DD-r2SCANH run on delafossite AgAlO2 [R-3m], Ni substituting for Al, 1 in 7 finished: calculated largest spacing between adjacent energy levels near the Fermi level = 2.113 eV, calculated highest occupied to lowest unoccupied eigenvalue gap = 0.000 eV, net spin magnetisation per cell = 1 Bohr magnetons, largest on-site spin moment = 1.342 Bohr magnetons [measured: undoped AgAlO2 (3-layer polytype, R-3m): band gap = 3.2 eV (powder, diffuse reflectance)]
HISS run on monoclinic In₅N₂As₃ [Cm], Si_N defect, substitution level 1/6 finished: density of states within about 0.4 eV of the Fermi energy = 0.157 states/eV per atom
r2SCAN run on rhombohedral aluminium sulfide [R-3c] finished: bulk modulus = 107 GPa
SevenNet-0 (machine-learned potential) run on tetragonal Sr₂AsBr [I4₁/amd] finished: formation energy from the elements = -1.62 eV/atom
r2SCAN+D3(BJ) run on rhombohedral MoWS₄ [R3m] finished: a = 3.170 Å, cell length c = 74.04 Å
LDA run on cubic MoNiSrBaO₆ [F-43m] (remark: doubtful: it includes the strain energy of another functional's geometry) finished: formation energy from the elements = -2.53 eV/atom
PBEsol run on trigonal silver aluminium sulfide [P3m1], Ta_Ag defect, substitution level 1/9 (remark: doubtful: the moment doesn't fit the electron count, so bands are partly filled on this k-mesh) finished: net spin magnetisation per cell = 1.848 Bohr magnetons, largest on-site spin moment = 0.644 Bohr magnetons
r2SCAN run on monoclinic InTlSe [C2/m], (100) face, 10.8 Å slab finished: ionisation energy = 3.71 eV
r2SCAN run on orthorhombic Rb₂As₃ [Fmmm], neutral Vac_Rb defect (10-fold site), periodic cell with 30 atoms finished: mean outward relaxation of the nearest neighbours around the defect = 0.046 Å, maximum host-atom displacement = 0.151 Å
PBEsol run on chalcopyrite AgInSe2 [I-42d], (110) surface, 6.4 Å film finished: ionisation energy = 5.63 eV
optB86b-vdW run on Mg6Ir2Ag [P-3m1], (10-10) surface, 7.9 Å film finished: electron work function = 3.96 eV
PBEsol run on CdHgSeTe [R3m], (11-20) surface, 6.7 Å film finished: calculated minimum direct energy gap = 0.915 eV
r2SCAN+rVV10 run on tetragonal germanium diselenide [I-42d], Sn_Se defect, substitution level 1/32 finished: substitution energy E_sub = 1.12 eV
N12 run on inverse Heusler Mn2CoGa [F-43m], (110) surface, 8.0 Å film (remark: doubtful: it includes the strain energy of another functional's geometry) finished: surface energy = 2.73 J/m^2
r2SCAN run on tetragonal InAu₂Y₂ [P4/mbm], neutral Vac_Au defect, vs. pure elements, 30 atoms/cell finished: formation energy = 1.81 eV
AM05 run on tetragonal CuAg₄ [P4/nmm], (110) face, 8.1 Å slab (remark: doubtful: it includes the strain energy of another functional's geometry) finished: surface energy = 1.22 J/m^2
r2SCAN run on Mg2RuIn [P63/mmc], (0001) surface, 4.2 Å film finished: surface energy = 1.05 J/m^2
r2SCAN+D3(BJ) run on orthorhombic Bi₂NbCaO₈ [Cmmm], (010) face, 10.7 Å slab finished: density of states within about 0.2 eV of the Fermi energy = 0.154 states/eV per atom
r2SCAN run on Ni2Zr2Ge3 [Cmcm] finished: atomic volume = 15.7 Å3/atom
r2SCAN+SOC run on monoclinic SnY₃Te₂ [C2/m] finished: density of states within about 0.4 eV of the Fermi energy = 0.331 states/eV per atom
PET-OMat-S (machine-learned potential) run on CaCoPdGe2 [I-4m2] finished: formation energy from the elements = -0.54 eV/atom
PBEsol run on CaZnAs [C2/m] finished: bulk modulus = 56 GPa
r2SCAN run on monoclinic Ni₄PtFe₂ [Cm], (010) face, 6.4 Å slab finished: density of states within about 0.2 eV of the Fermi energy = 0.768 states/eV per atom, spin polarization around the Fermi energy = -62.83 %, largest on-site spin moment = 3.333 Bohr magnetons
r2SCAN run on rhombohedral SrBaSe₂O₈ [R-3] finished: calculated largest spacing between adjacent energy levels near the Fermi level = 4.791 eV, calculated highest occupied to lowest unoccupied eigenvalue gap = 4.791 eV
r2SCAN run on triclinic H₄MnPO₅F [P-1], Cr_Mn defect, substitution level 1/4 finished: calculated largest spacing between adjacent energy levels near the Fermi level = 1.440 eV, calculated highest occupied to lowest unoccupied eigenvalue gap = 1.440 eV
r2SCAN run on orthorhombic Al₂CuPd₆ [Fmmm], (001) face, 18.2 Å slab finished: average distance from each atom to its closest neighbor = 2.537 Å, slab thickness d between the centres of the outermost atoms = 16.24 Å, min. internuclear distance = 2.520 Å
r2SCAN run on Mg2ZnO3 [Cmc21], (100) surface, 9.8 Å film finished: surface energy = 1.56 J/m^2
r2SCAN run on trigonal In₃Ni₂ [P-3m1], Li_Ni defect, substitution level 1/12 finished: a = 4.386 Å, cell length c = 5.330 Å, ⟨dNN⟩ (dopant site, 11-fold coordination) = 2.783 Å, atomic volume change ΔΩ/Ω0 = 0.938 %
HSE06 run on monoclinic PtMo₃Se₃STe₄ [Cm] (remark: doubtful: it includes the strain energy of another functional's geometry) finished: formation energy from the elements = -0.47 eV/atom
WC run on tetragonal SnSi₉ [I-4], Ga_Sn defect, substitution level 1/4 (remark: doubtful: it includes the strain energy of another functional's geometry) finished: substitution energy E_sub = 0.12 eV
r2SCAN run on monoclinic Sn₂Au₃Sb₂ [C2/m], (110) face, 12.1 Å slab finished: density of states within about 0.2 eV of the Fermi energy = 0.439 states/eV per atom
HISS run on Y2Rh3Si [R-3m] finished: density of states within about 0.4 eV of the Fermi energy = 0.386 states/eV per atom